- ordered Mg0.5Zn0.5SnSb2 [No. 82]: Boltzmann equation in r²SCAN+rVV10 off-diagonal fraction κOD/κL at 300 K (BTE, r2SCAN) 0.78 %, κL,max/κL,min at 300 K (r2SCAN, BTE) 1.03, lowest directional κL at 300 K (r2SCAN, phonon BTE) 7.99 W/(m K), average frequency-normalised phonon linewidth at 300 K (Boltzmann transport, r2SCAN) 0.92 %, mean phonon thermal conductivity κph at 300 K calculated using r2SCAN with van der Waals corrections 8.13 W/(m K)
- orthorhombic ZnSiN2 [No. 33]: Boltzmann equation in r²SCAN off-diagonal fraction κOD/κL at 300 K (BTE, r2SCAN) 0.41 %, κL,max/κL,min at 300 K (r2SCAN, BTE) 1.19, lowest directional κL at 300 K (r2SCAN, phonon BTE) 50.73 W/(m K), average frequency-normalised phonon linewidth at 300 K (Boltzmann transport, r2SCAN) 0.75 %, mean phonon thermal conductivity at 300 K calculated with the r2SCAN functional 54.4 W/(m K)
- scandium molybdenum oxide (Sc6MoO12) [No. 148]: Boltzmann equation in r²SCAN off-diagonal fraction κOD/κL at 300 K (BTE, r2SCAN) 19.16 %, κL,max/κL,min at 300 K (r2SCAN, BTE) 1.34, lowest directional κL at 300 K (r2SCAN, phonon BTE) 4.32 W/(m K), mean phonon Γ/ω (r2SCAN, 300 K) 3.4 %, direction-averaged lattice contribution to the thermal conductivity at 300 K from Boltzmann transport theory at the r2SCAN level 4.80 W/(m K)
- Zn4SeS3 [R3m]: Boltzmann equation in r²SCAN+rVV10 off-diagonal fraction κOD/κL at 300 K (BTE, r2SCAN) 2.00 %, κL,max/κL,min at 300 K (r2SCAN, BTE) 1.12, lowest directional κL at 300 K (r2SCAN, phonon BTE) 17.73 W/(m K), average frequency-normalised phonon linewidth at 300 K (Boltzmann transport, r2SCAN) 1.60 %, direction-averaged lattice contribution to the thermal conductivity at 300 K from Boltzmann transport theory at the r2SCAN level 19.11 W/(m K), mean phonon thermal conductivity κph at 300 K and 20 nm grain size calculated using r2SCAN with van der Waals corrections 3.45 W/(m K)
- cadmium titanium oxide (Cd3Ti2O7) [No. 36]: Boltzmann equation in r²SCAN off-diagonal fraction κOD/κL at 300 K (BTE, r2SCAN) 29.96 %, κL,max/κL,min at 300 K (r2SCAN, BTE) 1.05, lattice thermal conductivity along the least conductive direction at 300 K (r2SCAN) 2.46 W/(m K), average frequency-normalised phonon linewidth at 300 K (Boltzmann transport, r2SCAN) 4.42 %, direction-averaged lattice contribution to the thermal conductivity at 300 K from Boltzmann transport theory at the r2SCAN level 2.53 W/(m K)
- SrInAlTe4 [P4/nbm]: Boltzmann equation in r²SCAN off-diagonal fraction κOD/κL at 300 K (BTE, r2SCAN) 5.37 %, κL,max/κL,min at 300 K (r2SCAN, BTE) 2.01, lowest directional κL at 300 K (r2SCAN, phonon BTE) 1.15 W/(m K), average frequency-normalised phonon linewidth at 300 K (Boltzmann transport, r2SCAN) 1.66 %, mean phonon thermal conductivity at 300 K calculated with the r2SCAN functional 1.53 W/(m K)
- diaspore-type ScO(OH): Boltzmann equation in r²SCAN off-diagonal fraction κOD/κL at 300 K (BTE, r2SCAN) 2.00 %, κL,max/κL,min at 300 K (r2SCAN, BTE) 2.41, lowest directional κL at 300 K (r2SCAN, phonon BTE) 10.91 W/(m K), average frequency-normalised phonon linewidth at 300 K (Boltzmann transport, r2SCAN) 1.40 %, direction-averaged lattice contribution to the thermal conductivity at 300 K from Boltzmann transport theory at the r2SCAN level 16.28 W/(m K), direction-averaged κL (r2SCAN, 300 K, 20 nm grains) 6.3 W/(m K)
- Zn2SnO4 [Pnma]: Boltzmann equation in r²SCAN off-diagonal fraction κOD/κL at 300 K (BTE, r2SCAN) 3.58 %, r2SCAN anisotropy ratio (max/min) of the lattice thermal conductivity κL at 300 K 1.73, lattice thermal conductivity along the least conductive direction at 300 K (r2SCAN) 4.38 W/(m K), mean phonon Γ/ω (r2SCAN, 300 K) 1.3 %, direction-averaged lattice contribution to the thermal conductivity at 300 K from Boltzmann transport theory at the r2SCAN level 6.21 W/(m K)
- cubic BaSnO3 [Pm-3m]: Boltzmann equation in r²SCAN off-diagonal fraction κOD/κL at 300 K (BTE, r2SCAN) 3.55 %, κL,max/κL,min at 300 K (r2SCAN, BTE) 1.00, lattice thermal conductivity along the least conductive direction at 300 K (r2SCAN) 8.42 W/(m K), average frequency-normalised phonon linewidth at 300 K (Boltzmann transport, r2SCAN) 2.28 %, direction-averaged lattice contribution to the thermal conductivity at 300 K from Boltzmann transport theory at the r2SCAN level 8.42 W/(m K); vs measured: thermal conductivity = 9.7 W/(m K) (cubic, ceramic, 298 K, about 95% dense, laser flash)
- MgZnO2 [R-3m]: Boltzmann equation in r²SCAN off-diagonal fraction κOD/κL at 300 K (BTE, r2SCAN) 4.00 %, κL,max/κL,min at 300 K (r2SCAN, BTE) 1.24, lowest directional κL at 300 K (r2SCAN, phonon BTE) 9.80 W/(m K), average frequency-normalised phonon linewidth at 300 K (Boltzmann transport, r2SCAN) 2.80 %, mean phonon thermal conductivity at 300 K calculated with the r2SCAN functional 11.4 W/(m K)
- cadmium indium tin arsenide (CdIn2SnAs4) [No. 121]: Boltzmann equation in r²SCAN+rVV10 off-diagonal fraction κOD/κL at 300 K (BTE, r2SCAN) 1.02 %, average frequency-normalised phonon linewidth at 300 K (Boltzmann transport, r2SCAN) 1.06 %
- low quartz (SiO2): Boltzmann equation in r²SCAN off-diagonal fraction κOD/κL at 300 K (BTE, r2SCAN) 6.00 %, κL,max/κL,min at 300 K (r2SCAN, BTE) 1.77, lowest directional κL at 300 K (r2SCAN, phonon BTE) 4.76 W/(m K), average frequency-normalised phonon linewidth at 300 K (Boltzmann transport, r2SCAN) 1.80 %, mean phonon thermal conductivity at 300 K calculated with the r2SCAN functional 5.98 W/(m K); vs measured: thermal conductivity = 9 W/(m K) (quartz)
- LN-type ZnSnO3: Boltzmann equation in r²SCAN off-diagonal fraction κOD/κL at 300 K (BTE, r2SCAN) 5.00 %, κL,max/κL,min at 300 K (r2SCAN, BTE) 1.14, lowest directional κL at 300 K (r2SCAN, phonon BTE) 7.65 W/(m K), average frequency-normalised phonon linewidth at 300 K (Boltzmann transport, r2SCAN) 2.30 %, mean phonon thermal conductivity at 300 K calculated with the r2SCAN functional 8.01 W/(m K)
- lanthanum beryllium oxide (La2Be2O5) [No. 15]: Boltzmann equation in r²SCAN off-diagonal fraction κOD/κL at 300 K (BTE, r2SCAN) 20.88 %, r2SCAN anisotropy ratio (max/min) of the lattice thermal conductivity κL at 300 K 1.16, lattice thermal conductivity along the least conductive direction at 300 K (r2SCAN) 2.61 W/(m K), mean phonon Γ/ω (r2SCAN, 300 K) 3.2 %, direction-averaged lattice contribution to the thermal conductivity at 300 K from Boltzmann transport theory at the r2SCAN level 2.84 W/(m K); vs measured: thermal conductivity = 5 W/(m K) (laser rod material)
- calcium scandium oxide (CaSc2O4) [No. 62]: Boltzmann equation in r²SCAN off-diagonal fraction κOD/κL at 300 K (BTE, r2SCAN) 9.73 %, κL,max/κL,min at 300 K (r2SCAN, BTE) 2.41, lowest directional κL at 300 K (r2SCAN, phonon BTE) 4.74 W/(m K), average frequency-normalised phonon linewidth at 300 K (Boltzmann transport, r2SCAN) 1.83 %, mean phonon thermal conductivity at 300 K calculated with the r2SCAN functional 7.01 W/(m K)
- Ag2CdSiSe2S2 [No. 5]: Boltzmann equation in r²SCAN off-diagonal fraction κOD/κL at 300 K (BTE, r2SCAN) 28.85 %, r2SCAN anisotropy ratio (max/min) of the lattice thermal conductivity κL at 300 K 1.27, lattice thermal conductivity along the least conductive direction at 300 K (r2SCAN) 0.40 W/(m K), mean phonon Γ/ω (r2SCAN, 300 K) 7.8 %, direction-averaged lattice contribution to the thermal conductivity at 300 K from Boltzmann transport theory at the r2SCAN level 0.45 W/(m K)
- Bi4Te5S [Cm]: Boltzmann equation in r²SCAN+rVV10 off-diagonal fraction κOD/κL at 300 K (BTE, r2SCAN) 11.65 %, κL,max/κL,min at 300 K (r2SCAN, BTE) 3.24, lowest directional κL at 300 K (r2SCAN, phonon BTE) 0.44 W/(m K), average frequency-normalised phonon linewidth at 300 K (Boltzmann transport, r2SCAN) 3.49 %, direction-averaged lattice contribution to the thermal conductivity at 300 K from Boltzmann transport theory at the r2SCAN level 1.07 W/(m K)
- ordered Mg0.75Zn0.25S [No. 215]: Boltzmann equation in r²SCAN+rVV10 off-diagonal fraction κOD/κL at 300 K (BTE, r2SCAN) 1.43 %, κL,max/κL,min at 300 K (r2SCAN, BTE) 1.00, lowest directional κL at 300 K (r2SCAN, phonon BTE) 17.44 W/(m K), average frequency-normalised phonon linewidth at 300 K (Boltzmann transport, r2SCAN) 0.81 %, mean phonon thermal conductivity κph at 300 K calculated using r2SCAN with van der Waals corrections 17.44 W/(m K)
- In3GaSb4 [I-42m]: Boltzmann equation in r²SCAN+rVV10 off-diagonal fraction κOD/κL at 300 K (BTE, r2SCAN) 0.75 %, κL,max/κL,min at 300 K (r2SCAN, BTE) 1.10, lowest directional κL at 300 K (r2SCAN, phonon BTE) 10.84 W/(m K), average frequency-normalised phonon linewidth at 300 K (Boltzmann transport, r2SCAN) 0.90 %, mean phonon thermal conductivity κph at 300 K calculated using r2SCAN with van der Waals corrections 11.6 W/(m K)
- silver zinc gallium selenide (AgZn2GaSe4) [No. 121]: Boltzmann equation in r²SCAN off-diagonal fraction κOD/κL at 300 K (BTE, r2SCAN) 3.89 %, κL,max/κL,min at 300 K (r2SCAN, BTE) 1.03, lowest directional κL at 300 K (r2SCAN, phonon BTE) 3.05 W/(m K), average frequency-normalised phonon linewidth at 300 K (Boltzmann transport, r2SCAN) 2.13 %, mean phonon thermal conductivity at 300 K calculated with the r2SCAN functional 3.1 W/(m K)
- guanajuatite (Bi2Se3): Boltzmann equation in r²SCAN+rVV10 off-diagonal fraction κOD/κL at 300 K (BTE, r2SCAN) 18.10 %, average frequency-normalised phonon linewidth at 300 K (Boltzmann transport, r2SCAN) 3.76 %, direction-averaged lattice contribution to the thermal conductivity at 300 K from Boltzmann transport theory at the r2SCAN level 0.92 W/(m K); vs measured: Bi2Se3 (R-3m): thermal conductivity = 2.4 W/(m K) (298 K)
- LaSbS3 [No. 14]: Boltzmann equation in r²SCAN+rVV10 off-diagonal fraction κOD/κL at 300 K (BTE, r2SCAN) 17.00 %, κL,max/κL,min at 300 K (r2SCAN, BTE) 1.80, smallest principal value of the lattice thermal conductivity tensor at 300 K from r²SCAN with van der Waals interactions 0.63 W/(m K), mode-averaged phonon linewidth normalized by frequency at 300 K in r2SCAN with van der Waals corrections 2.9 %, direction-averaged lattice contribution to the thermal conductivity at 300 K from Boltzmann transport theory at the r2SCAN level 0.89 W/(m K)
- ordered ZnSe0.8S0.2 [No. 160]: Boltzmann equation in r²SCAN off-diagonal fraction κOD/κL at 300 K (BTE, r2SCAN) 1.00 %, κL,max/κL,min at 300 K (r2SCAN, BTE) 1.18, lowest directional κL at 300 K (r2SCAN, phonon BTE) 13.35 W/(m K), average frequency-normalised phonon linewidth at 300 K (Boltzmann transport, r2SCAN) 1.30 %, mean phonon thermal conductivity at 300 K calculated with the r2SCAN functional 15.0 W/(m K)
- orthorhombic SrSnO3 [Pnma]: Boltzmann equation in r²SCAN off-diagonal fraction κOD/κL at 300 K (BTE, r2SCAN) 9.37 %, κL,max/κL,min at 300 K (r2SCAN, BTE) 1.04, lowest directional κL at 300 K (r2SCAN, phonon BTE) 4.84 W/(m K), average frequency-normalised phonon linewidth at 300 K (Boltzmann transport, r2SCAN) 2.64 %, mean phonon thermal conductivity at 300 K calculated with the r2SCAN functional 4.96 W/(m K); vs measured: thermal conductivity = 4.5 W/(m K) (polycrystal, 295 K)